ordered GeS0.5Se0.5 in Pmc2_1, isolated sheet, number of layers: 4
functional: LDA
theoretical band gap: 0.40 eV
expt.: bulk GeS0.5Se0.5 (alloy, Pnma): band gap = 1.38 eV (polarised absorption and photoreflectance)

(11-20)-oriented ordered In0.2Ga0.8As0.8Sb0.2 surface in R3m, thickness t = 6.2 Å
functional: PET-OMat-S+D3(BJ) (machine-learned potential)
surface energy: 0.72 J/m2